DFT results

Hf₂ZnN (Cmcm, no. 63)
functional: r2SCAN
remark: metallic, and in good metals electrons carry most of the heat
bulk over shear modulus: 1.52
longitudinal sound speed: 5.04 km/s
transverse sound speed: 2.98 km/s
mean sound speed: 3.30 km/s
Debye temperature: 399 K
minimum lattice thermal conductivity: 1.0 W/(m K)

Cr2Te2ICl (Pmm2)
functional: r²SCAN+rVV10
quadrupole coupling size (Cl): 17.4 MHz
highest NQR line (Cl): 9.54 MHz

Ca₂ZrTiSi₂O₁₀ (P1̄, no. 2)
functional: r²SCAN shifted to the HSE06 gap
refractive index at 589 nm (at 44° from b): 1.84
refractive index at 589 nm (at 23° from a): 1.86
refractive index at 589 nm (at 17° from c): 1.98

C₁₁H₁₄N₂O₆S (P2₁, no. 4)
functional: r²SCAN+rVV10
calculated least direct gap: 3.90 eV

Hf₂InSb₃ (P4̄m2, no. 115)
functional: r2SCAN
elastic constant (C11): 159 GPa
elastic constant (C12): 73.3 GPa
elastic constant (C13): 52.4 GPa
elastic constant (C33): 181 GPa
elastic constant (C44): 36.2 GPa
elastic constant (C66): 94.2 GPa

RbPb2NpBr8 (P2/m)
functional: r²SCAN+U
volume: 39 Å³/atom

Ti₈RhCu₃ (P4/mmm, no. 123)
functional: r2SCAN
states at the Fermi level per eV per atom of its element (Ti 3d): 0.40
states at the Fermi level per eV per atom of its element (Rh 4d): 0.18
states at the Fermi level per eV per atom of its element (Cu 3d): 0.062

MgV₂O₄ (C2/c, no. 15)
functional: HSE06
calculated band gap: 2.6 eV

Cs2NaNbF6 (Fm-3m)
functional: r2SCAN
electrons per atom (filled shells, Cs 5p): 5.9
band centre from the valence band top (filled shells, Cs 5p): -9.53 eV
electrons per atom (filled shells, Nb 4d): 3.0
band centre from the valence band top (filled shells, Nb 4d): -3.16 eV
electrons per atom (filled shells, F 2p): 5.7
band centre from the valence band top (filled shells, F 2p): -6.40 eV

RhIn₆Sb₂ (P6̄2m, no. 189)
functional: r²SCAN+rVV10
field gradient Vzz (Rh): 3.86 ×10²¹ V/m²
field gradient's asymmetry (Rh): 0.00
field gradient Vzz (Sb): -7.55 ×10²¹ V/m²
field gradient's asymmetry (Sb): 0.00
quadrupole coupling size (Sb): 99.1 MHz
highest NQR line (Sb): 29.7 MHz

La₂MgZn₃In₄ (P4̄m2, no. 115)
functional: r2SCAN
shear modulus: 36.9 GPa
Young's modulus: 92.7 GPa
Poisson ratio: 0.25
density: 6.73 g/cm³
hydrostatic bulk modulus: 63.0 GPa
universal anisotropy index: 0.29

Sr₂Pb₂HoCu₃O₈ (P2₁/c, no. 14)
functional: r²SCAN+U
electrons per atom (filled shells, Cu 3d): 9.4
band centre from the valence band top (filled shells, Cu 3d): -3.38 eV
electrons per atom (filled shells, O 2p): 5.1
band centre from the valence band top (filled shells, O 2p): -2.81 eV

BiSc2TeO8 (Cmmm)
functional: r2SCAN
mean Bader charge (Bi): 2.25 e
mean Bader charge (Sc): 2.15 e
mean Bader charge (Te): 3.46 e
mean Bader charge (O): -1.25 e

V2FeNiIr2Al2 (P-4m2)
functional: r2SCAN
net moment: 0.2 μB/atom

LaCrWO₆ (P3̄1c, no. 163)
functional: HSE06
calculated band gap: 3.7 eV

Ag₂PbHgCl₆ (R3, no. 146)
functional: r²SCAN+rVV10
energy of formation: -0.9 eV/atom

La₃MgRh₈ (R3m, no. 160)
functional: r2SCAN
volume: 18 Å³/atom

Nb3SnH2 (Ama2)
functional: r2SCAN
plasma frequency: 4.05 eV
rms Fermi velocity: 5.12 ×10⁵ m/s
resistivity times mean free path: 15.6 ×10⁻¹⁶ Ω m²
lowest plasma frequency: 4.04 eV
highest plasma frequency: 4.06 eV
resistivity times mean free path along best axis: 15.4 ×10⁻¹⁶ Ω m²

Ca₁₂Ag₆Ga (Im3̄, no. 204)
functional: r2SCAN
mean Bader charge (Ca): 1.20 e
mean Bader charge (Ag): -1.80 e
mean Bader charge (Ga): -3.08 e

FrMoBr6 (C2/c)
functional: r²SCAN+U+rVV10 shifted to the HSE06 gap
calculated onset above band gap: 0.20 eV
onset of direct absorption at 10 per μm: 1.31 eV
direct absorption at 589 nm: 18 per μm
efficiency of an ideal solar cell 0.5 μm thick by direct absorption: 25.0 %

MgZn2O3 (Cc)
functional: HSE06
calculated least direct gap: 3.26 eV
calculated band gap with spin-orbit coupling: 3.26 eV
experimental value: MgZn2O3 (alloy, P63mc): band gap = 3.99 eV (film, optical transmission)

C24H34O2S2 (P-1)
functional: r²SCAN+rVV10
volume: 9 Å³/atom

B₃N₃Cl₆ (R3, no. 146)
functional: r²SCAN+rVV10
distance to the next valence band: 0.00 eV

SnVO₄ (Cmmm, no. 65)
functional: GW (G0W0 from r²SCAN)
calculated least direct gap: 1.57 eV
calculated band gap with spin-orbit coupling: 1.43 eV
distance between the two spins' valence tops: 1.58 eV
distance between the two spins' conduction bottoms: 0.64 eV
quasiparticle weight at valence top: 0.68
quasiparticle weight at conduction bottom: 0.68